According to r²SCANh, MgGaAlGeAs4 (I-4) (remark: without LO-TO splitting) has a maximum zone-center phonon frequency (no LO-TO splitting) of 346 cm-1.
According to r²SCANh, Cs2RbHf3Ge3SbO16 (Cmc21) (remark: without LO-TO splitting) has a maximum zone-center phonon frequency (no LO-TO splitting) of 884 cm-1.
At the HSE06 level, pyrochlore Hg2Ta2O7 (remark: without LO-TO splitting) shows a maximum zone-center phonon frequency (no LO-TO splitting) of 917 cm-1.
In the lab, ZnS (F-43m) shows a highest zone-centre phonon of 277.5 cm⁻¹ (16 K, Raman scattering). At the r²SCANh level, 15R-zinc(II) sulfide (remark: without LO-TO splitting) shows a maximum zone-center phonon frequency (no LO-TO splitting) of 345 cm-1.